compound  space group  functional  volume [Å³/atom]  expt.
HgHI  P1  r2SCAN+D3(BJ)  30.1  -
CdSn2I6  C2/m  rVV10  39.9  -
Sc2TiNbGe2  P-4m2, tetragonal  r2SCAN meta-GGA  18.7  -
AuAl  P63/mcm, hexagonal  r2SCAN meta-GGA  18.8  -
Ca3ScNSb2  Immm  DFT (PBEsol)  23.6  -
Ge2Bi2Se5  P-3m1  r2SCAN+rVV10  25.9  -
Pd4S (tetrapalladium sulfide)  P-421c, tetragonal  DFT (PBEsol)  14.4  -
Cu2Co8Ni  C2/m, monoclinic  r2SCAN meta-GGA  10.9  -
In3GaAl2As5P  Cm, monoclinic  r2SCAN meta-GGA  25.0  -
ordered Hf0.8Zr0.2Co  P4/mmm, tetragonal  MACE-MPA-0 (machine-learned potential)  15.7  -
Y2Sc2CSb2  I4/mmm, tetragonal  PET-MAD-S 1.6 (machine-learned potential)  22.6  -
CaSn4O9  C2, monoclinic  MACE-MPA-0 (machine-learned potential)  15.4  -
Cu4Zn2Si2TeSe7  P1  r2SCAN meta-GGA  21.8  -
cubic strontium stannate  -  mBEEF  13.5  SrSnO3 (Pnma): volume 13.07 Å³/atom (diffraction)
ordered Ga0.2Al0.8P0.2As0.8  Imm2, orthorhombic  DFT (PBEsol)  22.3  -
Nb2RhCo  P4/mmm, tetragonal  DFT (PBEsol)  14.5  -